DFT results

Within PBE+D3(BJ), ordered InTe0.5Se0.25S0.25 in P3m1, trigonal (-0.75% biaxial strain in the (0001) plane) is found to have a unit cell dimension a of 4.101 Å, a c-axis length of 16.92 Å, a ρ_calc of 5.562 g/cm3, a mean nearest-neighbor separation of 2.712 Å, a shortest Se–X distance (X in the first shell) of 2.671 Å and a longest Se bond length in the first coordination shell of 2.671 Å. Within DFT-r2SCAN, NbCoCu in Imma (+1.2% uniaxial strain along [001]) is found to have a unit cell dimension a of 4.766 Å, a b-axis length of 4.761 Å, a c-axis length of 7.079 Å, a ρ_calc of 8.907 g/cm3, a mean nearest-neighbor separation of 2.522 Å and a shortest Nb–X distance (X in the first shell) of 2.804 Å. Within DFT-r2SCAN, TaWMo2P4 in Pmm2, orthorhombic (-0.8% biaxial strain in the (001) plane) is found to have a unit cell dimension a of 3.185 Å, a b-axis length of 3.227 Å, a c-axis length of 11.40 Å, a ρ_calc of 9.647 g/cm3, a mean nearest-neighbor separation of 2.458 Å and a shortest Mo–X distance (X in the first shell) of 2.441 Å. Within DFT-r2SCAN, In2GeSiO7 in Cm, monoclinic is found to have a unit cell dimension a of 6.656 Å, a b-axis length of 8.746 Å, a c-axis length of 4.838 Å, a ρ_calc of 5.341 g/cm3 and a mean nearest-neighbor separation of 1.757 Å. Within DFT-PBE, FeCoNi in P2/m, monoclinic is found to have a unit cell dimension a of 4.359 Å, a b-axis length of 2.504 Å, a c-axis length of 6.141 Å, a ρ_calc of 8.596 g/cm3, a mean nearest-neighbor separation of 2.489 Å and a β angle of the conventional unit cell of 90.06 degrees. Within PBE+D3(BJ), ordered MoS1.5Te0.5 in P3m1, trigonal (+3% uniaxial strain along [0001]) is found to have a unit cell dimension a of 3.228 Å, a c-axis length of 25.62 Å, a ρ_calc of 5.970 g/cm3, a mean nearest-neighbor separation of 2.460 Å, a shortest Mo–X distance (X in the first shell) of 2.397 Å and a longest Mo bond length in the first coordination shell of 2.708 Å. Within DFT-PBEsol, Ga3V3N8 in P-6 (+2% biaxial strain in the (0001) plane) is found to have a unit cell dimension a of 8.300 Å, a c-axis length of 3.091 Å, a ρ_calc of 4.268 g/cm3, a mean nearest-neighbor separation of 1.803 Å, a shortest Ga–X distance (X in the first shell) of 1.855 Å and a longest Ga bond length in the first coordination shell of 2.019 Å. Within DFT-PBEsol, ordered Ge0.875Si0.125 in Pmm2, orthorhombic (-3% biaxial strain in the (100) plane) is found to have a unit cell dimension a of 4.073 Å, a b-axis length of 7.757 Å, a c-axis length of 5.474 Å, a ρ_calc of 5.151 g/cm3, a mean nearest-neighbor separation of 2.391 Å and a shortest Si–X distance (X in the first shell) of 2.363 Å. Within DFT-r2SCAN, TiCu3O4 in P2/m, monoclinic (at 1.5 GPa) is found to have a unit cell dimension a of 5.411 Å, a b-axis length of 2.950 Å, a c-axis length of 6.001 Å, a ρ_calc of 5.530 g/cm3 and a mean nearest-neighbor separation of 1.865 Å. Within DFT-PBEsol, rock-salt LaS in Fm-3m (at 0.5 GPa) is found to have a unit cell dimension a of 5.793 Å, a ρ_calc of 5.841 g/cm3, a mean nearest-neighbor separation of 2.897 Å, a shortest La–X distance (X in the first shell) of 2.897 Å, a longest La bond length in the first coordination shell of 2.897 Å and a volume change of -0.549 %. In experiments on LaS (Fm-3m) at ambient pressure, the density is 5.61 g/cm³ (x-ray). In experiments on LaS (cubic, Fm-3m) at ambient pressure, a = 5.854 Å. ordered Sc0.8Al0.2N in R-3m, rhombohedral (+1% biaxial strain in the (0001) plane) was studied in DFT-PBE, where its unit cell dimension a equals 3.174 Å, its c-axis length equals 38.17 Å, its ρ_calc equals 4.143 g/cm3, its mean nearest-neighbor separation equals 2.221 Å, its shortest Sc–X distance (X in the first shell) equals 2.249 Å and its longest Sc bond length in the first coordination shell equals 2.253 Å. A sheet of ScInSb2Te6 was studied in DFT-PBEsol, where its unit cell dimension a equals 4.187 Å, its b-axis length equals 7.333 Å, its mean nearest-neighbor separation equals 2.899 Å and its thickness between the outermost atoms equals 7.245 Å. Within DFT-PBEsol, rutile titania is found to have a unit cell dimension a of 4.594 Å, a c-axis length of 2.943 Å, a ρ_calc of 4.270 g/cm3, a mean nearest-neighbor separation of 1.944 Å, a shortest O–X distance (X in the first shell) of 1.944 Å and a longest O bond length in the first coordination shell of 1.978 Å. As measured, it has a = 4.594 Å (rutile) and a density of 4.2 g/cm³ (rutile, specific gravity). Within DFT-PBE, ordered Hf0.5Ti0.5GeO4 in Cm, monoclinic is found to have a unit cell dimension a of 10.63 Å, a b-axis length of 3.807 Å, a c-axis length of 7.606 Å, a ρ_calc of 5.770 g/cm3, a mean nearest-neighbor separation of 1.919 Å and a β angle of the conventional unit cell of 110.9 degrees. Within DFT-PBEsol, ordered In0.2Al0.2Ga0.6Sb in Pm, monoclinic (+3% uniaxial strain along [001]) is found to have a unit cell dimension a of 7.542 Å, a b-axis length of 4.384 Å, a c-axis length of 18.64 Å, a ρ_calc of 5.228 g/cm3, a mean nearest-neighbor separation of 2.687 Å and a shortest Sb–X distance (X in the first shell) of 2.669 Å. Pb5C4Ge in R3m, rhombohedral (at 1.5 GPa) was studied in DFT-PBEsol, where its unit cell dimension a equals 3.800 Å, its c-axis length equals 48.78 Å, its ρ_calc equals 9.445 g/cm3, its mean nearest-neighbor separation equals 2.319 Å, its shortest Pb–X distance (X in the first shell) equals 2.249 Å and its longest Pb bond length in the first coordination shell equals 2.320 Å. Within DFT-PBE, CdNiO2 in R-3m, rhombohedral is found to have a unit cell dimension a of 3.172 Å, a c-axis length of 15.65 Å, a ρ_calc of 7.421 g/cm3, a mean nearest-neighbor separation of 2.197 Å, a shortest Ni–X distance (X in the first shell) of 2.141 Å and a longest Ni bond length in the first coordination shell of 2.141 Å. A 2D form of IrRuCl6 was studied in DFT-PBEsol, where its unit cell dimension a equals 5.983 Å, its mean nearest-neighbor separation equals 2.334 Å, its thickness between the outermost atoms equals 2.602 Å, its shortest Ir–X distance (X in the first shell) equals 2.333 Å and its longest Ir bond length in the first coordination shell equals 2.333 Å. Pd2HgAg in C2/m, monoclinic (-1% biaxial strain in the (010) plane) was studied in DFT-PBE, where its unit cell dimension a equals 9.256 Å, its b-axis length equals 3.027 Å, its c-axis length equals 4.991 Å, its ρ_calc equals 12.62 g/cm3, its mean nearest-neighbor separation equals 2.827 Å and its shortest Ag–X distance (X in the first shell) equals 2.821 Å. Within DFT-PBE, Al7As4Sb3 in R3m, rhombohedral is found to have a unit cell dimension a of 4.204 Å, a c-axis length of 72.16 Å, a ρ_calc of 3.852 g/cm3, a mean nearest-neighbor separation of 2.535 Å, a shortest Al–X distance (X in the first shell) of 2.486 Å and a longest Al bond length in the first coordination shell of 2.684 Å. Within PBE+U, LiVNbO4 in P4322, tetragonal is found to have a unit cell dimension a of 6.153 Å and a c-axis length of 8.735 Å. manganese bismuthide (MnBi) in P63/mmc, hexagonal (+1.2% biaxial strain in the (0001) plane) was studied in DFT-PBEsol, where its unit cell dimension a equals 4.262 Å, its c-axis length equals 5.577 Å, its ρ_calc equals 9.989 g/cm3, its mean nearest-neighbor separation equals 2.808 Å, its shortest Mn–X distance (X in the first shell) equals 2.789 Å and its longest Mn bond length in the first coordination shell equals 2.828 Å. As measured, unstrained MnBi (NiAs type, P63/mmc) has a = 4.287, c = 6.126 Å (300 K). As measured, unstrained MnBi (low-temperature phase (LTP), P63/mmc) has a density of 9.013 g/cm³ (calculated from unit cell). Within DFT-PBE, NbMoN2 in P-3m1, trigonal (-1% uniaxial strain along [0001]) is found to have a unit cell dimension a of 2.898 Å, a c-axis length of 5.697 Å, a ρ_calc of 8.691 g/cm3, a mean nearest-neighbor separation of 2.190 Å, a shortest Nb–X distance (X in the first shell) of 2.212 Å and a longest Nb bond length in the first coordination shell of 2.212 Å. Within DFT-PBEsol, KBiHf2O6 in Amm2, orthorhombic (at 8 GPa) is found to have a unit cell dimension a of 8.119 Å, a b-axis length of 5.670 Å, a c-axis length of 5.764 Å, a ρ_calc of 8.775 g/cm3, a mean nearest-neighbor separation of 2.105 Å and a mean distance between the bismuth site and the 12 closest atoms of 2.783 Å.